Calculated properties

Crystal & Space group & System & Theory & Remark & Result & lab value \\
\hline
Sc$_2$HfAu$_2$ & P$\bar{3}$m1 & - & SCAN & - & ΔH$_f$ -0.69 eV atom⁻¹ & - \\
Ti2Ag3 & C2/m & - & r2SCAN+rVV10 & - & net spin moment 0.63 μB per atom & - \\
AgAuTe$_2$ & C2/m & - & vdW-DF3-opt1 & - & average volume per atom 25.8 Å³/atom & - \\
Zr$_2$Pt$_2$GePb & R3m & - & B3PW91 & - & calculated E$_{gap}$ 1.69 eV & - \\
tetragonal STO & - & uniaxially strained by +2% along [100] & HSE06 & - & calculated min. direct gap 3.251 eV & unstrained SrTiO3 (perovskite, I4/mcm): band gap = 3.26 eV (single crystal, 3 K, optical absorption) \\
Ge$_7$Si & Cm & strained +6.75% in shear between [100] and [010] & HSE06 & - & calculated E$_{gap}$ 0.36 eV & - \\
NaCaLaBr6 & P3 & - & vdW-DF & - & calculated E$_{gap}$ 2.79 eV & - \\
CuAgZnSiSTe$_3$ & P1 & +1.6% (001) biaxial strain & r2SCAN & - & lowest zone-center optical phonon frequency (negative if imaginary) 44.65 cm-1 & - \\
HfSn$_2$O$_6$ & P$\bar{3}$1m & uniaxially strained by +1.2% along [0001] & LC-ωPBE & - & lowest zone-center optical phonon frequency (negative if imaginary) 110.9 cm-1 & - \\
Ge3S2SeTe3 & R3 & - & mBEEF & doubtful: it includes the strain energy of another functional's geometry & ΔH$_f$ 0.06 eV atom⁻¹ & - \\
AgBiF4 & P4/mmm & - & LDA & without LO-TO splitting & highest-frequency Γ mode without LO–TO splitting 373 cm-1 & - \\
GeSn$_2$Se$_2$Te & P3m1 & - & PET-OMAD-S (machine-learned potential) & - & C44 31.20 GPa; VRH Poisson's ratio 0.290; aggregate compressional wave velocity V$_P$ 3.305 km s⁻¹; transverse elastic wave velocity in the polycrystal 1.796 km s⁻¹; Debye temperature derived from elastic moduli 200.6 K & - \\
ScPdCuSn & F$\bar{4}$3m & - & PET-MAD-S 1.6 (machine-learned potential) & - & average volume per atom 16.8 Å³/atom & - \\
LiLu$_2$NbO$_6$ & R3 & - & r2SCAN & - & isotropic shear modulus μ (Hill approximation) 57.09 GPa; Young's modulus (Voigt–Reuss–Hill average) 137.9 GPa; C11 219.4 GPa; C12 91.30 GPa; C13 28.24 GPa & - \\
Y$_2$IrIn & P4/mmm & - & BEEF-vdW & - & ΔH$_f$ -0.68 eV atom⁻¹ & - \\
Y$_3$Au$_2$Ag & P4/mmm & - & LDA & - & ΔH$_f$ -0.70 eV atom⁻¹ & - \\
HgZn3SSe3 & P3m1 & - & Stillinger-Weber (force field) & without LO-TO splitting & highest-frequency Γ mode without LO–TO splitting 431 cm-1 & - \\
BaCa$_2$S$_3$ & Immm & - & PBEsol & - & static dielectric constant ε$_0$ 16.3 & - \\
KNa$_2$PO$_3$S & Cm & -0.5% (001) biaxial strain & r2SCAN & - & lowest zone-center optical phonon frequency (negative if imaginary) 88.88 cm-1; mean high-frequency relative permittivity 2.650; mean long-wavelength refractive index 1.628 & - \\
ScIn$_3$O$_6$ & R3 & - & DD-RSH-CAM & - & calculated E$_{gap}$ 4.83 eV & - \\
ZrNbC & P-62m & - & r2SCAN & - & ΔH$_f$ -0.16 eV atom⁻¹ & - \\
Eu3Bi2 & P-3m1 & - & PBEsol+U & - & net spin moment 4.20 μB per atom & - \\
SrNi$_3$Si$_2$ & P6/mmm & - & SevenNet-0 (machine-learned potential) & - & B$_0$ 106 GPa & - \\
SrMg$_2$P$_2$O$_8$ & P$\bar{3}$ & - & mBJ & - & calculated E$_{gap}$ 8.08 eV & - \\
ScCoC$_2$ & Amm2 & - & PBEsol & - & B$_0$ 197 GPa & - \\
Ba2LaRuO6 (barium lanthanum ruthenium oxide) & No. 148 & (0001) plane strained biaxially by -0.75% & r2SCAN & not the ground state & net spin moment 0.30 μB per atom & - \\
HfAuIn & F-43m & - & TASK & - & directional harmonic mean hole mass ⟨1/m$_h$*⟩⁻¹ 0.450 m0 & - \\
BaSr$_2$Mg & Fm$\bar{3}$m & - & PET-OMat-S (machine-learned potential) & - & average volume per atom 44.0 Å³/atom & - \\
InAl$_3$P$_3$Sb & Amm2 & - & PET-OMat-S (machine-learned potential) & - & isotropic shear modulus μ (Hill approximation) 32.95 GPa; Young's modulus (Voigt–Reuss–Hill average) 84.05 GPa; VRH Poisson's ratio 0.275; Vickers hardness (empirical model) 4.976 GPa; aggregate compressional wave velocity V$_P$ 5.492 km s⁻¹; transverse elastic wave velocity in the polycrystal 3.059 km s⁻¹ & - \\
ScCu$_2$In$_3$ & P6/mmm & - & MS-B86bl & - & ΔH$_f$ -0.04 eV atom⁻¹ & - \\
Ag$_5$In & R32 & - & HSE03 & - & electronic density of states near the Fermi level (within about 0.2 eV) 0.258 states/eV per atom & - \\
Fr$_4$CuBr$_3$ & Cmmm & - & r2SCAN+D3(BJ) & - & average volume per atom 50.7 Å³/atom & - \\